Li2Ni3AlO6 (C2) by r2SCAN+U -> density 5.06 g/cm³, energy above competing phases 10 meV/atom
Fe3Zn (Pm-3m) by r²SCAN -> density 8.00 g/cm³, energy above competing phases 25 meV/atom, cohesive energy 3.85 eV/atom, states at Fermi level 0.67 per eV per atom
SnNi2P (Pnma, no. 62) by r²SCAN -> density 7.65 g/cm³, energy above competing phases -2 meV/atom, cohesive energy 4.38 eV/atom, states at Fermi level 0.30 per eV per atom
WMg3N4 (Pmn2_1, no. 31) by r²SCAN -> density 5.05 g/cm³, energy above competing phases -153 meV/atom, cohesive energy 5.11 eV/atom
Cs3P2 (C2/c, no. 15) by r2SCAN+rVV10 -> density 4.10 g/cm³, energy above competing phases -1 meV/atom, cohesive energy 2.41 eV/atom, states at Fermi level 0.41 per eV per atom
niningerite (MgS) by r2SCAN+rVV10 -> density 2.68 g/cm³, cohesive energy 4.15 eV/atom; vs lab value: density = 2.68 g/cm³ (cubic, theoretical density), cohesive energy = 4.04 eV per atom (with the zero-point energy taken out)
MnCo (Pm-3m) by r2SCAN+rVV10 -> density 8.33 g/cm³, energy above competing phases 63 meV/atom, cohesive energy 4.36 eV/atom, states at Fermi level 0.73 per eV per atom
Sn4Cu4La7SrO24 (Pm, no. 6) by r²SCAN -> density 7.01 g/cm³, energy above competing phases 27 meV/atom, cohesive energy 5.69 eV/atom, states at Fermi level 0.19 per eV per atom
ZrS3 (P21/m) by r2SCAN+rVV10 -> density 3.72 g/cm³, energy above competing phases -93 meV/atom, cohesive energy 5.22 eV/atom; vs lab value: density = 3.66 g/cm³ (monoclinic, 298 K)
Mo8HgCa7Ba8F56 (P1, no. 1) by r2SCAN+U -> density 4.69 g/cm³, energy above competing phases 40 meV/atom
AuRh2Zr (P4/mmm, no. 123) by r²SCAN -> density 12.83 g/cm³, energy above competing phases -36 meV/atom, cohesive energy 5.72 eV/atom, states at Fermi level 0.72 per eV per atom
orthorhombic Nb2CuO6 by r2SCAN+U -> density 5.63 g/cm³, energy above competing phases -3 meV/atom; vs lab value: Nb2CuO6 (phase not stated): density = 5.6 g/cm³